strained cells' stresses (r²SCAN) predicts that monoclinic CuAuGa2Te4 [Pc] (temperature: 600, bands: hse06, carriers: holes, doping: 19) has a longitudinal modulus, as AMSET was given it of 86 GPa.
DFT-r2SCAN gives triclinic Li4Al2Ti5Nb4O25 [P1] an electronic permittivity of 4.71, a lowest optical vibration of 58 cm⁻¹, a highest vibration at Γ, with the longitudinal shift of 1019 cm⁻¹, a largest principal refractive index of 2.22 and a largest principal Born charge of Nb of 10.04 e.
AMSET without the carriers' screening of phonons (r²SCAN's bands fitted to HSE06's, with spin-orbit coupling) predicts that orthorhombic CsYHf2Te6 [Cmc21] (temperature: 900, bands: hse06, carriers: holes, doping: 19) has a mobility of holes at 900 K by AMSET of 20 cm²/(V s), a mobility of holes at 900 K by AMSET along the second-best axis of 30 cm²/(V s), a share of polar phonons in the pure crystal's scattering of holes at 900 K of 98 %, a rate at which polar phonons scatter holes in the pure crystal at 900 K of 309.1 per ps, a mobility with 10¹⁹ holes per cm³ at 900 K by AMSET of 19 cm²/(V s) and a conductivity with 10¹⁹ holes per cm³ at 900 K by AMSET of 34 S/cm.
DFT-r2SCAN gives a (001)-oriented tetragonal Ba4SrSn5O15 surface [P4/mmm] a surface energy of 1.2 J/m².
DFT-r2SCAN predicts that zircon-type ScPO4 [I41/amd] has a density of 3.69 g/cm³, an energy above competing phases of -151 meV/atom and a cohesive energy of 6.29 eV/atom. In experiments on ScPO4 (I41/amd), the density is 3.7 g/cm³ (tetragonal).
phonons alone in r²SCAN, at 300 K predicts that tetragonal LaRhC [P42/mmc] (spin-orbit: if heavy) has a phonon-limited resistivity at 300 K of 15.51 μΩ cm and a mean free path of electrons at 300 K in r2SCAN, with any correction for spin-orbit coupling of 9.6 nm.
phonons alone in PBEsol, at 300 K predicts that orthorhombic Ti3CN2 [Immm] has a mean free path of electrons at 300 K of 6.2 nm.
DFT-r2SCAN gives a (100)-oriented cubic Ba4ScNb3O12 surface [Im-3m] a surface energy of 1.2 J/m².
DFT-r2SCAN predicts that a (10-12)-oriented hexagonal YbCu2Al surface [P63/mmc] has a surface energy of 1.3 J/m².
DFT-r2SCAN predicts that AlBO3 [Cc] has a volume of 10 Å³ per atom. When AlBO3 (R-3c) is measured, the volume is 7.91 Å³/atom (diffraction).
r²SCAN+rVV10 gives a (102)-oriented tetragonal ZnIn2GeN4 surface [I-4] a surface energy of 1.9 J/m².
DFT-r2SCAN predicts that orthorhombic LaMgCo [Cmcm] has a shear modulus of 20 GPa and a Young's modulus of 52 GPa.
r²SCAN+U gives monoclinic iron(III) tantalate [P21/c] a shear modulus of 106 GPa and a Young's modulus of 273 GPa.
DFT-HSE06 gives wurtzite silicon carbide a net moment of 0.0 μB per atom.
r²SCAN+rVV10 gives trigonal Ca2In4As3P [P3m1] a net moment of 0.0 μB per atom.
r²SCAN+rVV10, harmonic gives Hf3ZrBe2Ge2Te2 [P-6m2] (element: Ge) a root-mean-square displacement of Ge along one axis at 298 K by r2SCAN with dispersion forces of 0.061 Å.
r²SCAN+rVV10 predicts that monoclinic Sc3Ge2SbTe8 [Cm] has a net moment of 0.0 μB per atom.
DFT-r2SCAN predicts that monoclinic K2SnSi3O9·H2O [P21/c] has a volume of 13 Å³ per atom.
DFT-HSE06 predicts that orthorhombic BONH2 [P212121] has a calculated least direct gap of 7.95 eV.
r²SCAN's bands fitted to HSE06's (with spin-orbit coupling) predicts that monoclinic WMoO6 [Pc] (temperature: 900, bands: hse06, carriers: electrons, doping: 19) has a band gap of the bands used, in HSE06 with spin-orbit coupling of 3.03 eV.
DFT-r2SCAN gives tetragonal TcAlGe [I4mm] a net moment of 0.0 μB per atom.
DFT-r2SCAN gives HgAs4 [P212121] a density of 6.44 g/cm³ and a cohesive energy of 2.36 eV/atom.
DD-RSH-CAM with spin-orbit coupling predicts that MgInAlS4 [I-4] has a calculated excess of the least direct gap over the band gap by DD-RSH-CAM of 0.12 eV.
DFT-r2SCAN predicts that trigonal ScZr4B4C3 [P-3m1] has a resistivity at 300 K of a square wire 8 nm wide in r2SCAN of 38.1 μΩ cm.
DFT-HSE06 gives monoclinic Mg3As2I12 [P2] a calculated least direct gap of 2.94 eV and a density of 4.18 g/cm³.
r²SCAN+U with independent particles and HSE06's gap, where absorption reaches 1 per μm gives monoclinic Nb3V3O8 [P21/m] (gap: HSE06, wavelength: 1550, thickness: 500) (remark: by direct transitions alone, 0.23 eV above the indirect gap) a photon energy at which absorption reaches 1 per μm of 1.57 eV.
r²SCAN+U predicts that orthorhombic Hf2MoO6 [Pbcn] has a density of 8.40 g/cm³ and an energy above competing phases of 55 meV/atom.
DFT-r2SCAN predicts that tetragonal Ba3RuH6O [P4/mbm] has a volume of 15 Å³ per atom.
r²SCAN0 predicts that orthorhombic K2Hf3O6(O2) [Pmmn] has a static permittivity of 9.
first-order quasi-harmonic phonons in HSE06 (with r²SCAN's k-mesh correction) gives spinel magnesium cobaltite a volume at 300 K with vibrations by HSE06 of 9.44 Å³ per atom and a share of the positive part of the expansion at 300 K that modes with a negative Grüneisen parameter cancel, by HSE06 of 5 %.
Boltzmann equation in r²SCAN+rVV10 predicts that ScAsS3 [Pnma] (temperature: 300) has a mean lattice thermal conductivity at 300 K by the Boltzmann equation in r2SCAN of 4.74 W/(m K), a lattice thermal conductivity in r2SCAN with dispersion forces at 300 K in the worst direction of 1.97 W/(m K), a ratio of the lattice thermal conductivity in r2SCAN with dispersion forces at 300 K in the best direction to that in the worst of 4.6, a mean width of the phonons, as a share of their frequency, in r2SCAN with dispersion forces at 300 K of 2.1 % and a share of the lattice thermal conductivity that is tunnelling between modes at 300 K by the Boltzmann equation in r2SCAN of 4.76 %.
Boltzmann equation in PET-MAD, on a structure that the potential relaxed and DFT didn't predicts that NaSnP [P63mc] (temperature: 300) has a share of the lattice thermal conductivity that is tunnelling between modes at 300 K by the Boltzmann equation in a learned potential of 1.00 %, a share of the heat-carrying phonons' scattering that is by four-phonon collisions at 300 K by the Boltzmann equation in a learned potential of 17.0 %, a free path beyond which half of the heat is carried at 300 K by the Boltzmann equation in a learned potential of 30.9 nm, a lattice thermal conductivity along a at 300 K by the Boltzmann equation in a learned potential of 6.80 W/(m K), a lattice thermal conductivity along b at 300 K by the Boltzmann equation in a learned potential of 6.80 W/(m K) and a lattice thermal conductivity along c at 300 K by the Boltzmann equation in a learned potential of 2.19 W/(m K).